* MgZnSSe in #156: GW (G0W0@PBE) calculated min. direct gap 2.846 eV
* GeZrO<sub>4</sub> in #65: DFT-r2SCAN (remark: without LO-TO splitting) highest-frequency Γ mode without LO–TO splitting 806 1/cm [experiment: GeZrO4 (I41/a): highest zone-centre phonon = 802 cm⁻¹ (powder, Raman spectroscopy)]
* In2Si2O7 in C2/m, on the lattice of Y2Si2O7: DFT-r2SCAN mean nearest-neighbour distance 1.752 angstrom, In-site bond length averaged over the 6 nearest neighbours 2.252 angstrom
* In<sub>4</sub>GaSb<sub>5</sub> in #160, at 1.5 GPa: PET-OMat-S (machine-learned potential) cell volume per atom 34.0 Å³/atom
* Pb<sub>2</sub>TiSnO<sub>6</sub> in #25, +1.5% biaxial strain in the (100) plane: DFT-PBE cell volume per atom 14.1 Å³/atom
* ZrMoGeSi3 in Amm2, on the lattice of WMoGeSi3: DFT-PBEsol electronic DOS in a window of about ±0.2 eV centered on the Fermi energy 0.379 states/eV per atom
* Ge<sub>2</sub>Ga<sub>2</sub>Te<sub>5</sub> in #164: DFT (LDA) electronic DOS in a window of about ±0.2 eV centered on the Fermi energy 0.445 states/eV per atom
* Zn2PCl, sheet, on the lattice of Zn2PBr: PW91+SOC (remark: doubtful) ionization energy 4.23 eV